## GeSi2O6 [C2, no. 5], -2% [001] uniaxial strain
DFT-PBE results
calculated E_gap: 4.6 eV

## TiCaAsBr [Pmm2, no. 25], using the CaTiAsI cell parameters
revPBE results
calculated E_gap: 0.0 eV

## ε-FeSi, uniaxial ε_[001] = +2.4%, ε⊥ = 0
DFT-HSE06 results
remark: doubtful: the step to a band edge, which was taken from another method's bands, may not hold here
calculated E_gap: 1.4 eV
experiment: unstrained FeSi (P213): band gap = 0.06 eV (electrical transport)

## Al12CuIr3 [Pmm2, no. 25], pressurized to 2.5 GPa
DFT (LDA) results
calculated E_gap: 0.0 eV

## Co4GeSi3 [R3, no. 146], +0.5% [0001] uniaxial strain
DFT-r2SCAN results
calculated E_gap: 0.0 eV

## SnTi2Pb3O9 [P4mm, no. 99], +1.5% (001) biaxial strain, out-of-plane dimension fixed
DFT-PBE results
calculated E_gap: 1.7 eV

## ZnMgO2 [P3m1, no. 156], (0001) biaxial strain, ε = +3.6%
PBE+D3(BJ) results
calculated E_gap: 1.7 eV
experiment: Mg0.5Zn0.5O (alloy): band gap = 4.5 eV (film)

## AlGa2AuP4 [Pm, no. 6]
DFT (LDA) results
calculated E_gap: 0.0 eV